{"formula": "Be₂YN₂Cl", "sg": "P6̄m2", "case": "(0001) plane strained biaxially by +1.6%", "xc": "DFT-LDA", "effective mass of electrons [m_0]": 1.08}
{"formula": "Nb6AsP5", "sg": "Imm2", "case": "+0.8% uniaxial strain along [010]", "xc": "DFT (PBEsol)", "D(E) averaged from about 0.4 eV below to about 0.4 eV above E_F [states/eV per atom]": 0.264, "elastic strain energy [meV/atom]": 0.705, "applied uniaxial stress (σ > 0 for tension) [GPa]": 1.936}
{"formula": "Cd₂HgS₃", "sg": "Imm2", "xc": "HSE06@PBE", "calculated VBM–CBM gap [eV]": 1.46}
{"formula": "osbornite (titanium(III) nitride)", "case": "(001) plane strained biaxially by -3%", "xc": "PET-MAD-S 1.6 (machine-learned potential)", "mean atomic volume [A^3/atom]": 9.1, "lab value": "unstrained TiN (Fm-3m): volume = 9.49 Å³/atom (diffraction)"}
{"formula": "ScAlAs₂", "sg": "P4/mmm", "xc": "WC", "remark": "doubtful", "D(E) averaged from about 0.2 eV below to about 0.2 eV above E_F [states/eV per atom]": 0.224}
{"formula": "defect chalcopyrite CdGa2Te4", "sg": "I-4", "xc": "DFT (PBE)", "remark": "without LO-TO splitting", "highest Γ-point phonon frequency [cm^-1]": 202, "lab value": "highest zone-centre phonon = 234 cm⁻¹ (Raman scattering)"}
{"formula": "zinc-blende gallium mononitride", "case": "under an applied pressure of 4 GPa", "xc": "GW (G0W0 from PBE)", "calculated VBM–CBM gap [eV]": 2.91, "lab value": "GaN (zincblende, F-43m) at ambient pressure: band gap = 3.3 eV (0 K, direct)"}
{"formula": "Ti2GeSi3", "sg": "Aem2", "case": "on the lattice of W2GeSi3", "xc": "SCAN", "calculated VBM–CBM gap [eV]": 0.00}